Computed values

RbK2InCl4 [P2/m, monoclinic], +0.75% (001) biaxial strain by DFT-r2SCAN (remark: without LO-TO splitting) -> highest zone-center phonon frequency 147 cm⁻¹
Cd2PbS2Se [P1], on the lattice of Cd2HgS2Se by DFT-HSE06 (remark: without LO-TO splitting) -> highest zone-center phonon frequency 269 cm⁻¹
VTaGe4 [C2/m, monoclinic], at a pressure of 5 GPa by DFT-HSE06 (remark: without LO-TO splitting) -> highest zone-center phonon frequency 277 cm⁻¹
Zn2STe [P3m1, trigonal], +1.2% (11-20) biaxial strain by Stillinger-Weber (force field) (remark: without LO-TO splitting) -> highest zone-center phonon frequency 431 cm⁻¹
kappa-Co3AlC [Pm-3m, cubic] by DFT-HSE06 (remark: doubtful: the cells may be in different spin or electronic states, so their differences needn't come from the stated change; without LO-TO splitting) -> highest zone-center phonon frequency 641 cm⁻¹
BaPbBO3Br [P3, trigonal], ε_biax = +2.4% in the (0001) plane, all other strains zero by DFT-r2SCAN (remark: without LO-TO splitting) -> highest zone-center phonon frequency 1193 cm⁻¹
Ti3Ni2Ga [P4/mmm, tetragonal] by DFT-PBEsol (remark: without LO-TO splitting) -> highest zone-center phonon frequency 273 cm⁻¹
KAuO2 [Cmcm, orthorhombic], -0.75% (001) biaxial strain by DFT-r2SCAN (remark: without LO-TO splitting) -> highest zone-center phonon frequency 612 cm⁻¹
Mg3ZnSi2O8 [R-3m, rhombohedral] by PET-OMAD-S (machine-learned potential) (remark: without LO-TO splitting) -> highest zone-center phonon frequency 801 cm⁻¹
TaNbMo [Imma, orthorhombic] by SevenNet-0 (machine-learned potential) (remark: without LO-TO splitting) -> highest zone-center phonon frequency 263 cm⁻¹
Er2Ni2Al [Immm, orthorhombic] by SevenNet-l3i5 (machine-learned potential) (remark: without LO-TO splitting) -> highest zone-center phonon frequency 288 cm⁻¹
Ba2N [P4/nmm, tetragonal] by DFT-r2SCAN (remark: without LO-TO splitting) -> highest zone-center phonon frequency 490 cm⁻¹
ZnTe [P42/mnm, tetragonal] by DFT-r2SCAN (remark: without LO-TO splitting) -> highest zone-center phonon frequency 192 cm⁻¹ [experimental value: ZnTe (zinc blende, F-43m): highest zone-centre phonon = 177 cm⁻¹ (single crystal, 300 K, off-resonance Raman)]
TiMo4 [R-3m, rhombohedral], in the unit cell of CrMo4 by DFT-HSE06 (remark: without LO-TO splitting) -> highest zone-center phonon frequency 315 cm⁻¹
AgZn2InS4 [I-42m, tetragonal] by SevenNet-0 (machine-learned potential) (remark: without LO-TO splitting) -> highest zone-center phonon frequency 293 cm⁻¹
Zr2GeTiO8 [I-4, tetragonal] by DFT-PBEsol (remark: without LO-TO splitting) -> highest zone-center phonon frequency 765 cm⁻¹